First-principles data

1. trigonal InGaTe2 (P3m1): PET-OMat-S+D3(BJ) (machine-learned potential) average volume per atom 32.4 Å^3/atom
2. cubic manganese aluminum (Pm-3m): HSE (remark: without LO-TO splitting) maximum zone-center phonon frequency (no LO-TO splitting) 280 cm-1
3. tetragonal Zr4W (I4/m): r2SCAN+SOC density of electronic states g(E) within roughly 0.2 eV on either side of the Fermi level 1.175 states/eV per atom
4. monoclinic PtPdPb (C2/m): r²SCAN mean bond length between the Pb site and its 12 nearest neighbours 3.006 Å
5. MgZrRhZn (F-43m): GGA-PBEsol bulk elastic modulus 125 GPa
6. orthorhombic Ba2Hg3Ga (Pmm2): BEEF-vdW average volume per atom 33.3 Å^3/atom
7. orthorhombic Ta2Nb3Bi (Amm2): GGA-PBEsol calculated band gap 0.00 eV
8. orthorhombic TaNb2Mo (Immm): PET-MAD-S 1.6 (machine-learned potential) (remark: without LO-TO splitting) maximum zone-center phonon frequency (no LO-TO splitting) 188 cm-1
9. orthorhombic CdZnS2 (Pmn21): HSE ΔHf -0.87 eV atom⁻¹
10. LaTa2Ru3 (P4/mmm): r2SCAN+SOC calculated band gap 0.00 eV
11. Ti3RuZnCd (I4/mmm): WC density of electronic states g(E) within roughly 0.4 eV on either side of the Fermi level 0.800 states/eV per atom
12. La2Mn2O3Te2 (I4/mmm): GGA-PBEsol wavenumber of the lowest-lying optical phonon at the Brillouin zone centre (negative if imaginary) 57.03 cm-1
13. zinc-blende beryllium telluride, sheared by +4.5% between the [110] and [001] axes: DD-RSH-CAM calculated Eg^dir 4.167 eV [experimental value: unstrained BeTe (F-43m): smallest direct gap = 4.1 eV (298 K)]
14. trigonal YSbO2S (P3m1): HSE average volume per atom 16.7 Å^3/atom
15. triclinic MgBe3P2N6 (P1): PET-OMAD-S (machine-learned potential) Hill shear modulus 138.0 GPa, modulus of elasticity (Hill average) 336.6 GPa, maximum phonon frequency at Γ (simulation cell) 1054 cm-1, formation energy referenced to the Cmc21 phases of Mg2PN3 and Be2PN3 38.29 meV atom⁻¹, νH 0.219, longitudinal wave velocity of the polycrystalline aggregate 10.95 km s⁻¹
16. monoclinic ScGaAl2N4 (Cm), uniaxial strain ∥ [001]: -1%: GGA-PBEsol energy relative to the unstrained structure 0.791 meV atom⁻¹, σ (uniaxial, tension positive) -2.028 GPa
17. orthorhombic PtNiCuAl3 (Amm2): BLYP density of electronic states g(E) within roughly 0.2 eV on either side of the Fermi level 0.312 states/eV per atom
18. SnCd2SSe2 (P3m1): DFT-LDA (remark: without LO-TO splitting) maximum zone-center phonon frequency (no LO-TO splitting) 208 cm-1
19. trigonal InSb2 (P-3m1): PET-MAD-S 1.6 (machine-learned potential) average volume per atom 28.8 Å^3/atom
20. tetragonal Er2BiS2 (I4/mmm): r²SCAN (remark: doubtful) ΔHf -1.50 eV atom⁻¹
21. trigonal Ga2AlBAs4 (P3m1), at the lattice parameters of Ga2AlBP4: HSE calculated Eg^dir 0.850 eV
22. tetragonal SrNbNO2 (I4cm), uniaxial strain ∥ [110]: -1%: GGA-PBEsol average volume per atom 13.0 Å^3/atom
23. monoclinic Sr4Mg2Sb3As (Cm): r2SCAN+rVV10 (remark: doubtful: it includes the strain energy of another functional's geometry) ΔHf -1.15 eV atom⁻¹
24. cubic cesium cadmium chloride: r²SCAN unit-cell edge length a 5.260 Å, calculated density 4.013 g/cm^3, average nearest-neighbor distance ⟨dNN⟩ 2.848 Å [experimental value: a = 5.2 Å (diffraction); CsCdCl3 (P63/mmc): density = 3.96 g/cm³ (single crystal, measured density)]
25. KLaTi2O6 (Imm2): r²SCAN average volume per atom 11.9 Å^3/atom
26. orthorhombic RuPtO4 (Cmmm), under biaxial strain of -1.2% in the (001) plane: SevenNet-0 (machine-learned potential) average volume per atom 11.0 Å^3/atom
27. rhombohedral LiBeP (R-3m): GGA-PBEsol ε(0) 11.7
28. ScCuNiSn (F-43m): r²SCAN density of electronic states g(E) within roughly 0.2 eV on either side of the Fermi level 0.385 states/eV per atom, avg. Fermi velocity vF 4.544 10⁵ m/s, isotropically averaged Drude plasma energy 3.815 eV, directionally averaged resistivity–mean free path product 16.52 10⁻¹⁶ Ω m²
29. trigonal Al2B2P3As (P3m1), sheared by +4.5% between the [0001] and [11-20] axes: PET-OMat-S (machine-learned potential) energy relative to the unstrained structure 4.880 meV atom⁻¹, shear stress component 1.791 GPa
30. HfPtSi (F-43m): GGA-PBEsol bulk elastic modulus 177 GPa
31. trigonal barium disilicide, uniaxial strain ∥ [11-20]: -0.8%: rMS-RPBEl average volume per atom 25.6 Å^3/atom [experimental value: unstrained BaSi2 (P-3m1): volume = 25.20 Å³/atom (diffraction)]
32. cubic NbFeCoSi (F-43m): BEEF-vdW average volume per atom 12.7 Å^3/atom